Computed values

Task: estimate the Tersoff (force field) result for ordered Ge0.625Si0.375 in Cm, monoclinic.
Answer: V/N 22 Å³/atom

Q: What does r2SCAN meta-GGA give for GeO6Ti2 in C222, orthorhombic?
A: The calculated band gap is 4.1 eV.

Q: What does revPBE give for spinel Ga2MgO4 in Fd-3m, cubic (+3% biaxial strain in the (001) plane)?
A: The V/N is 11 Å³/atom.

Task: estimate the HSE06 hybrid DFT result for tetragonal O3PbTi.
Answer: calculated direct band gap 3.902 eV

Q: What does PET-OMat-S (machine-learned potential) give for wurtzite GaN in P63mc, hexagonal (+1.5% shear strain between [1-100] and [0001])?
A: The lowest optical phonon frequency at Γ (imaginary shown as negative) is 143.9 cm⁻¹.

Task: estimate the GGA-PBEsol result for Hf3Nb3Al2C4 in P3m1 (at 8 GPa).
Answer: density of states within about 0.4 eV of the Fermi energy 0.311 states/eV per atom

Task: estimate the GGA-PBE result for Fe6Ge6Zr in P6/mmm, hexagonal.
Answer: crystallographic density Dx 7.933 g/cm³, nearest-neighbor distance averaged over all atoms 2.527 Å, lattice parameter a 5.070 Å, unit-cell parameter c 8.107 Å and ⟨dNN⟩ (Zr site, 20-fold coordination) 3.100 Å
In the lab, it shows a = 5.053, c = 8.028 Å (300 K, powder neutron diffraction).

Q: What does GGA-PBEsol give for AsClMg2 in P3m1, trigonal (-1.2% biaxial strain in the (0001) plane)?
A: The V/N is 22 Å³/atom.

Q: What does PBE+D3(BJ) give for MgZnCu in Imma (+1.2% uniaxial strain along [100])?
A: The V/N is 15 Å³/atom.

Q: What does GFN1-xTB (tight binding) give for rock-salt NTi (+0.75% biaxial strain in the (001) plane)?
A: The E_strained − E_unstrained is 1.621 meV/atom and the avg. in-plane stress (+ = tension) is 2.777 GPa.

Q: What does GGA-PBEsol give for ordered In0.5Al1.5O3 in R3, rhombohedral (+0.75% biaxial strain in the (10-10) plane)?
A: The E_strained − E_unstrained is 1.189 meV/atom and the avg. in-plane stress (+ = tension) is 2.908 GPa.

Task: estimate the GGA-PBE result for Co4NiSi4V3 in Pm, monoclinic (-2.4% biaxial strain in the (001) plane).
Answer: maximum first-shell V–neighbour separation r_max 3.075 Å and out-of-plane strain normal to (001) 2.272 %

Q: What does GGA-PBE give for cubic O3SrTi (+1.5% biaxial strain in the (001) plane)?
A: The lowest optical phonon frequency at Γ (imaginary shown as negative) is -206.6 cm⁻¹ and the orientationally averaged electronic relative permittivity εr,∞ is 6.402.
In the lab, unstrained O3SrTi (Pm-3m) shows an electronic permittivity of 6.1 (from refractive index squared).

Task: estimate the PET-OMat-S (machine-learned potential) result for Co4MgS6 in R-3, rhombohedral.
Answer: G_Hill 57.76 GPa, polycrystalline Young's modulus (Hill) 148.6 GPa, elastic stiffness coefficient c11 190.9 GPa, elastic stiffness coefficient c12 69.70 GPa, elastic stiffness coefficient c13 79.97 GPa and elastic stiffness coefficient c33 202.3 GPa

Task: estimate the GGA-PBEsol result for ordered In0.5Ga0.25Al0.25O in P-31m, trigonal.
Answer: density of states within about 0.4 eV of the Fermi energy 0.035 states/eV per atom and ΔE vs. P-3m1 order -3.002 meV/atom

Q: What does GGA-PBE give for S6TiZr2 in P-3m1, trigonal?
A: The V/N is 19 Å³/atom.

Q: What does GW (G₀W₀@PBE) give for ordered Sn0.5Si0.5C in P3m1, trigonal (on the lattice of PbSiC2)?
A: The calculated band gap is 1.6 eV.

Q: What does PET-OMat-S (machine-learned potential) give for Cd2HgSTe2 in P3m1, trigonal?
A: The lowest optical phonon frequency at Γ (imaginary shown as negative) is 22.16 cm⁻¹.

Task: estimate the GGA-PBEsol result for O4SiTi in P2/c, monoclinic.
Answer: lattice parameter a 5.159 Å, lattice parameter b 5.176 Å, unit-cell parameter c 5.126 Å, crystallographic density Dx 3.905 g/cm³, nearest-neighbor distance averaged over all atoms 1.812 Å and angle β between the conventional lattice vectors a and c 119.6 °

Q: What does DFT-LDA give for In2N5Sc2Y in Imm2, orthorhombic?
A: The lowest optical phonon frequency at Γ (imaginary shown as negative) is 101.3 cm⁻¹.

Task: estimate the GGA-PBEsol result for bcc Co.
Answer: density of states within about 0.2 eV of the Fermi energy 1.481 states/eV per atom, average Fermi velocity 3.213 10⁵ m/s, spin polarization around the Fermi energy -79.74 % and max. atomic spin moment ms 1.750 μ_B
In the lab, Co (Im-3m) shows an ordered moment of 1.7 μB (film, for Co).

Task: estimate the r2SCAN meta-GGA result for Co3Th in R-3m, rhombohedral (+1% biaxial strain in the (0001) plane).
Answer: net magnetic moment μ 0.7 Bohr magnetons per atom

Q: What does GGA-PBE give for ordered Lu2In2Al0.5Ga0.5N5 in Pm, monoclinic (remark: doubtful: it includes the strain energy of another functional's geometry)?
A: The ΔEf is -0.8 eV/atom.

Q: What does GLLB-SC give for PbSrTi2O6 in P4mm (+3% uniaxial strain along [110])?
A: The calculated band gap is 3.8 eV.
Experimentally, Pb0.5Sr0.5TiO3 (alloy) has an optical gap of 3.55 eV (film).